DFT results

According to r2SCAN-L, jalpaite Ag3CuS2 has a formation energy from the elements of -0.13 eV atom⁻¹.
According to vdW-DF3-opt2, B1 niobium(IV) carbide has a formation energy from the elements of -0.63 eV atom⁻¹. Measurements on it find a formation enthalpy of -139.8 kJ/mol (NaCl type).
At the PBE+D3 level, L12 YPd3 shows a formation energy from the elements of -0.88 eV atom⁻¹. In the lab, YPd3 (Pm-3m) shows a formation enthalpy of -316 kJ/mol (direct synthesis calorimetry).
According to HSEsol, M-type hexaferrite barium ferrite has a formation energy from the elements of -1.89 eV atom⁻¹.
According to vdW-DF-cx, monoclinic Rb2Zn3(SeO3)4 (P2_1/c, #14) has a formation energy from the elements of -1.26 eV atom⁻¹.
At the r2SCAN+D4 level, langasite-type strontium tantalum gallium silicate shows a formation energy from the elements of -2.96 eV atom⁻¹.
At the PET-OMATPES (a learned potential that was trained on r2SCAN), at its own relaxed structure and not DFT's level, Os2Si3 (Pbcn) shows a formation energy from the elements of -0.45 eV atom⁻¹. Measurements on it find a formation enthalpy of -49.5 kcal/mol (298 K).
At the B3LYP level, A15 Nb3Ge (Pm-3n) shows a formation energy from the elements of -0.26 eV atom⁻¹.
According to r2SCAN+U, tetragonal BaNd2CuO5 (barium neodymium copper oxide) (P4/mbm, #127) has a formation energy from the elements of -2.94 eV atom⁻¹.
According to PET-OMat (a learned potential that was trained on PBE), at its own relaxed structure and not DFT's, D022 TiAl3 (I4/mmm) has a formation energy from the elements of -0.40 eV atom⁻¹. Experimentally, it has a formation enthalpy of -35 kcal/mol, or -0.379 eV/atom (298 K).
At the DFT-HSE06 level, rhombohedral LaIr3 intermetallic (R-3m, #166) shows a formation energy from the elements of -0.60 eV atom⁻¹.
According to r2SCAN+rVV10, Cs2KMnF6 (Fm-3m) has a formation energy from the elements of -3.09 eV atom⁻¹.